| Formula | Symmetry | Case | experiment | Functional | Result |
|---|---|---|---|---|---|
| Magnéli phase V₉O₁₇ | - | +1.5% biaxial strain in the (001) plane, other dimensions held | - | PBEsol | electronic density of states near the Fermi level (within about 0.4 eV) 0.545 states/eV per atom; spin polarization P close to the Fermi level 76.77 %; maximum site-projected spin moment 1.095 Bohr magnetons |
| YGa12 | Fm-3m | - | - | SCAN | electronic density of states near the Fermi level (within about 0.4 eV) 0.198 states/eV per atom |
| Pd5In2 | Cccm | - | - | PBEsol | electronic density of states near the Fermi level (within about 0.4 eV) 0.395 states/eV per atom |
| CV2 | Pbcn | +2% uniaxial strain along [100], other dimensions held | - | PBEsol | electronic density of states near the Fermi level (within about 0.4 eV) 0.689 states/eV per atom; E(ε) − E(0) 4.816 meV/atom; stress along the uniaxial loading direction (positive for tension) 7.956 GPa |
| NbTa₃Co₇Cu | P3m1, No. 156 | +4.5% shear strain between [1-100] and [0001] | - | PBEsol | electronic density of states near the Fermi level (within about 0.4 eV) 1.334 states/eV per atom; spin polarization P close to the Fermi level -7.38 %; maximum site-projected spin moment 0.737 Bohr magnetons; E(ε) − E(0) 5.296 meV/atom; shear stress 3.058 GPa |
| Cr₂GaN | R3m, No. 160 | spins ferromagnetic | Cr2GaN (P63/mmc): ordered moment 1.56 μB (for Cr, 6 K, neutron powder diffraction) | PBEsol+SOC | electronic density of states near the Fermi level (within about 0.4 eV) 1.036 states/eV per atom; maximum site-projected spin moment 0.298 Bohr magnetons; magnitude of the largest atomic orbital magnetic moment 0.002 Bohr magnetons |
| W₃Si₅C₈ | P3m1, No. 156 | - | - | rSCAN | electronic density of states near the Fermi level (within about 0.4 eV) 0.341 states/eV per atom |
| CoC4N2H4Br2 | Cmmm | on the lattice of CoC4N2H4Cl2 | - | SOGGA11 | electronic density of states near the Fermi level (within about 0.4 eV) 0.164 states/eV per atom; spin polarization P close to the Fermi level 46.46 %; maximum site-projected spin moment 0.870 Bohr magnetons |
| ReMo3S8 | Imm2 | - | - | HSE06+D3(BJ) | electronic density of states near the Fermi level (within about 0.4 eV) 0.194 states/eV per atom |
| BaCu2S4 | I41/a | - | - | r2SCAN | electronic density of states near the Fermi level (within about 0.4 eV) 0.362 states/eV per atom |
| NbTe₂ | P6₃/mmc, No. 194 | +2% biaxial strain in the (0001) plane, other dimensions held | - | rev-vdW-DF2 | electronic density of states near the Fermi level (within about 0.4 eV) 0.687 states/eV per atom; E(ε) − E(0) 8.336 meV/atom; average of the two in-plane principal stresses (tension taken as positive) 2.607 GPa |
| PtNiSi₂ | Pm, No. 6 | -0.8% biaxial strain in the (001) plane | - | AM05 | electronic density of states near the Fermi level (within about 0.4 eV) 0.297 states/eV per atom |
| La9Ni2Sn3 | P-3m1 | - | - | SG4 | electronic density of states near the Fermi level (within about 0.4 eV) 0.997 states/eV per atom |
| Ir₂Bi₅O₁₂ | C2/m, No. 12 | +0.75% shear strain between [001] and [010] | - | r2SCAN | electronic density of states near the Fermi level (within about 0.4 eV) 0.296 states/eV per atom; E(ε) − E(0) 0.108 meV/atom; shear stress 0.326 GPa |
| CrV₂CN₂ | Fmmm, No. 69 | +1% biaxial strain in the (001) plane | - | HSE06 | electronic density of states near the Fermi level (within about 0.4 eV) 0.209 states/eV per atom; spin polarization P close to the Fermi level 10.13 %; maximum site-projected spin moment 2.133 Bohr magnetons |
| AuZn₅ | P2₁/m, No. 11 | -2.25% biaxial strain in the (010) plane | - | MS1 | electronic density of states near the Fermi level (within about 0.4 eV) 0.248 states/eV per atom |
| CsUCuSe₃ | Cmcm, No. 63 | - | - | SOGGA11 | electronic density of states near the Fermi level (within about 0.4 eV) 0.884 states/eV per atom; spin polarization P close to the Fermi level 97.12 %; maximum site-projected spin moment 2.018 Bohr magnetons |
| ReNb₂WSe₈ | Pmm2, No. 25 | - | - | r2SCAN+rVV10 | electronic density of states near the Fermi level (within about 0.4 eV) 0.262 states/eV per atom |
| LaAu₂ | Cmmm, No. 65 | - | - | r2SCAN | electronic density of states near the Fermi level (within about 0.4 eV) 0.693 states/eV per atom |
| ordered Ba₂.₅Sr₀.₅LaIn₄ | I4/mmm, No. 139 | +1% biaxial strain in the (100) plane | - | HSE03 | electronic density of states near the Fermi level (within about 0.4 eV) 0.596 states/eV per atom; E(ε) − E(0) 1.629 meV/atom; average of the two in-plane principal stresses (tension taken as positive) 0.694 GPa |
| HfPd₉Ga₂ | P4/mmm, No. 123 | on the lattice of HfPd9Sn2 | - | r2SCAN | electronic density of states near the Fermi level (within about 0.4 eV) 0.619 states/eV per atom; arithmetic mean of the Voigt and Reuss shear moduli 43.95 GPa; Young's modulus (Voigt–Reuss–Hill average) 118.2 GPa; c11 168.2 GPa; c12 112.8 GPa; c13 109.1 GPa |
| TiGe₃S₄Se₄ | P3m1, No. 156 | at 1 GPa | - | rev-vdW-DF2 | electronic density of states near the Fermi level (within about 0.4 eV) 0.275 states/eV per atom |
| Pb₃MgHg₂Te₆ | Cmmm, No. 65 | at 4 GPa | - | HSE06 | electronic density of states near the Fermi level (within about 0.4 eV) 0.226 states/eV per atom |
| IrCoCu₂Al₆ | P3m1, No. 156 | - | - | HSE06 | electronic density of states near the Fermi level (within about 0.4 eV) 0.203 states/eV per atom |